DFT results

Q: What does GFN1-xTB (tight binding) give for Nb3WS8 (P-6m2, hexagonal)?
A: The volume is 16.5 Å³/atom.

Task: estimate the PET-OMat-S (machine-learned potential) result for MgB2CGe (Pmn21, orthorhombic) (remark: without LO-TO splitting).
Answer: highest zone-center phonon frequency 1145 cm-1

Task: estimate the PBE result for PbAs2Ta2O9 (I4/mmm, tetragonal).
Answer: density 7.901 g/cm³, mean distance to the nearest neighbour 2.035 Å, lattice constant a 4.087 Å, lattice constant c 21.72 Å and mean distance from the Ta site to its 6 nearest neighbours 2.025 Å

Q: What does PBEsol give for NbTaAl2O8 (Cm, monoclinic) (uniaxial strain ∥ [010]: -3%)?
A: The lattice constant a is 12.32 Å, the lattice constant b is 3.664 Å, the lattice constant c is 6.504 Å, the density is 5.426 g/cm³, the mean distance to the nearest neighbour is 1.853 Å and the shortest distance from Ta to its first shell of neighbours is 1.815 Å.

Q: What does MACE-MPA-0 (machine-learned potential) give for ordered MgSe0.2Te0.8 (R3m, rhombohedral)?
A: The volume is 32.7 Å³/atom.

Task: estimate the PBEsol result for SnAl10InBa10 (Pmm2, orthorhombic).
Answer: density of states within about 0.4 eV of the Fermi level 0.569 states/eV per atom

Q: What does LDA give for tetragonal V2ZnO4 (uniaxial strain ∥ [110]: +1.2%)?
A: The density of states within about 0.4 eV of the Fermi level is 0.686 states/eV per atom and the largest spin moment on one atom is 1.459 μB.
Measurements on unstrained V2ZnO4 (I41/amd) find an ordered moment of 0.65 μB (for V, 1.8 K, neutron powder diffraction).

Task: estimate the mBJ result for ZrTiPb2O6 (P4/mmm, tetragonal).
Answer: hole mass (harmonic mean over directions) 0.558 m_e

Task: estimate the PET-OMat-S (machine-learned potential) result for SnNiSrH (P4/nmm, tetragonal).
Answer: lowest optical phonon at the zone centre (negative if imaginary) -45.31 cm⁻¹

Task: estimate the SevenNet-l3i5 (machine-learned potential) result for BP (P63/mmc, hexagonal) (remark: doubtful: it includes the strain energy of another functional's geometry).
Answer: formation energy -0.06 eV/atom
Measurements on BP (cubic, F-43m) find a formation enthalpy of -27.6 kcal/mol (298 K).

Q: What does LDA give for Cu5Cd3O8 (Imm2, orthorhombic) (with the lattice vectors of Cd3Sn5O8)?
A: The net magnetic moment is 0.00 μB/atom.

Q: What does PBEsol give for 2H-InCuO2 (uniaxial strain ∥ [0001]: +1%)?
A: The lowest optical phonon at the zone centre (negative if imaginary) is 38.32 cm⁻¹.